DFT results

compound & symmetry & system & theory & remark & total magnetic moment per atom [μ_B/atom] & experimental value \\
\hline
Mn$_2$CuAsSe$_4$ & Cm & +2% (001) biaxial strain, out-of-plane dimension fixed & PBEsol & - & 0.00 & - \\
CoInNi & P3m1 & on the lattice of CoAgNi & vdW-DF-cx & - & 0.00 & - \\
Hf2TiCrN4 & P2/m & - & r2SCAN & - & 0.00 & - \\
B2 TiCu & Pm-3m & - & LDA & - & 0.38 & - \\
Heusler Co$_2$MnGe & - & - & AM05 & - & 1.25 & saturation moment per atom 1.23 μB (Heusler) \\
TaCo$_2$O$_4$ & Imma & - & PBE & - & 0.71 & - \\
MnCuLiO$_3$ & C2/m & - & r2SCAN & - & 0.00 & - \\
GdZn & Pm-3m & - & LDA & - & 3.65 & saturation moment per atom 3.68 μB (CsCl-type cubic, 5 K, SQUID magnetometry) \\
Re$_2$Mn$_2$O$_7$ & Fd$\bar{3}$m & - & PBEsol & - & 0.91 & - \\
perovskite CrYO$_3$ & - & - & PBEsol & not the ground state & 0.60 & - \\
MnP$_2$O$_7$ & P6$_3$/m & ↑↓↑↓ spin stacking of (0001) planes & LDA & - & 0.00 & - \\
fcc Co & - & FM & MS2 & - & 1.72 & Co (fcc, Fm-3m): saturation moment per atom 1.74 μB (saturation magnetization) \\